Simulation summary

Within DFT (r2SCAN), the (0001) surface of NaSrCaNF2 in P3m1 (remark: may be polar) is found to have a surface formation energy of 0.7 J/m2.

Within r2SCAN+rVV10, Ni3InN in Pm-3m is found to have a formation energy from the elements of -0.2 eV/atom.

B2S3 in R-3 was studied in hybrid DFT (HSE06), where its computed bandgap equals 1.8 eV. When B2S3 (phase not stated) is measured, the band gap is 3.7 eV.

Within DFT (r2SCAN), Ti2BN in P-3m1 (remark: the magnetic order is undecided) is found to have a largest local moment of 0.17 Bohr magnetons, a saturation magnetization of 0.09 T, an unsigned degree of spin polarisation at E_F of 28 % and an E(lowest non-FM order) − E(FM) of 1 meV per magnetic atom.

YWC2 in Pnma was studied in DFT (r2SCAN), where its formation energy from the elements equals -0.4 eV/atom.

The (112) surface of YAu2 in I4/mmm was studied in DFT (r2SCAN), where its surface formation energy equals 1.2 J/m2.

CaMn2AsN in Cmcm was studied in DFT (r2SCAN), where its bulk modulus B equals 74 GPa.

Co3Sc2Si3O12 in Ia-3d was studied in r2SCAN+U, where its atomic volume equals 10 Å^3/atom.

The (100) surface of Sr4Sn2RuO10 in P21/c was studied in DFT (r2SCAN) (remark: on (100), O next to Sr, H to O), where its E_ads(dissociated H2O, adjacent fragments, r2SCAN) equals -1.36 eV.

Cu2(SeO2)(SeO4)2 in P1 was studied in r2SCAN+U+rVV10, where its modulus of rigidity equals 18 GPa and its elastic modulus equals 45 GPa.

the Mg3In4Se9(11-1) surface in C2 was studied in r2SCAN+rVV10, where its surface formation energy equals 0.6 J/m2.

SrPoO3 in P2_12_12_1 was studied in DFT (r2SCAN), where its net spin moment equals 0.0 μ_B/atom.

CsGe8Nb32Te32 in P4/m was studied in r2SCAN+rVV10, where its formation energy from the elements equals -0.6 eV/atom.

Within r2SCAN+rVV10, ZnSbO3F in Cm is found to have a formation energy from the elements of -1.9 eV/atom.

CsHgCl3 in P32 was studied in a fit to the RPA's screening (on r2SCAN's bands), where its screening parameter μ equals 1.21 Å⁻¹.

Within DFT (r2SCAN), Sc6Nb2C7 in Fm-3m is found to have an atomic volume of 13 Å^3/atom.

the TiWN4H2(001) surface in Pm was studied in r2SCAN+rVV10, where its surface formation energy equals 0.5 J/m2.

Within DFT (r2SCAN), VCo2Ru in Cmcm is found to have an atomic volume of 12 Å^3/atom.

Mo2TcGe3Si3 in Pnma was studied in DFT (r2SCAN), where its net spin moment equals 0.0 μ_B/atom.

FeCoPt in Imm2 was studied in DFT (r2SCAN), where its bulk modulus B equals 210 GPa.

Within HSE06+D3, NiAs-type MgS in P63/mmc is found to have an atomic volume of 17 Å^3/atom. Experiment gives MgS (Fm-3m) a volume of 17.61 Å³/atom (diffraction).

Pb5Tc2O12 in C2/c was studied in DFT (r2SCAN), where its net spin moment equals 0.0 μ_B/atom.

Within r2SCAN+rVV10, AgBi15O8F32 in P1 is found to have a net spin moment of 0.0 μ_B/atom.

Within DFT (r2SCAN), RbGa4O(OH)3F8 in Cm is found to have a modulus of rigidity of 39 GPa and an elastic modulus of 99 GPa.